Task: estimate the r²SCAN result for Na<sub>2</sub>Cr<sub>2</sub>SiSe<sub>6</sub> (No. 12).
Answer: electron effective mass m<sub>n</sub>* (density of states) 3.0 m_0, electron effective density of states (Nc) at 300 K 1.3e+20 cm⁻³, spacing of the two lowest conduction bands in the spin channel of the CBM 0.00 eV, hole effective mass 0.84 m_0, valence band DOS mass 2.1 m_0 and effective valence band density of states (300 K) 7.6e+19 cm⁻³

Task: estimate the r²SCAN+rVV10 result for alpha-HfNI.
Answer: V/N 23.7 Å^3/atom

Q: What does r²SCAN give for LaY<sub>2</sub>Mg<sub>3</sub>Rh<sub>2</sub>Pt (No. 38)?
A: The absorptive part of the interband relative permittivity at 0.5 eV is 77, the absorptive part of the interband relative permittivity at 0.75 eV is 52, the absorptive part of the interband relative permittivity at 1 eV is 41, the absorptive part of the interband relative permittivity at 1.25 eV is 36, the absorptive part of the interband relative permittivity at 1.5 eV is 24 and the absorptive part of the interband relative permittivity at 2 eV is 19.

Q: What does HSE06 give for parawollastonite-type CdSiO<sub>3</sub>?
A: The calculated E<sub>gap</sub> is 4.44 eV.
As measured, it has a band gap of 5.1 eV (powder, 10 K, synchrotron UV-VUV luminescence excitation edge).

Task: estimate the r²SCAN result for Hg<sub>2</sub>SnSiP<sub>4</sub> (No. 82).
Answer: in-plane (ab) hole effective mass 0.54 m_0 and hole effective mass along the c axis 0.41 m_0

Task: estimate the r²SCAN result for NiPt<sub>6</sub>Cu<sub>2</sub> (No. 69).
Answer: g(E<sub>F</sub>) 0.86 per eV per atom

Q: What does r²SCAN give for PdAu<sub>3</sub>In<sub>3</sub>Sn<sub>3</sub> (No. 156)?
A: The absorptive part of the interband relative permittivity at 3 eV is 8.6 and the absorptive part of the interband relative permittivity at 5 eV is 4.4.

Task: estimate the r²SCAN result for SrPd<sub>2</sub>Ag<sub>3</sub> (No. 191).
Answer: real dielectric function ε<sub>1</sub>(633 nm) -5.5 and imaginary relative permittivity (2nk) at 633 nm 9.0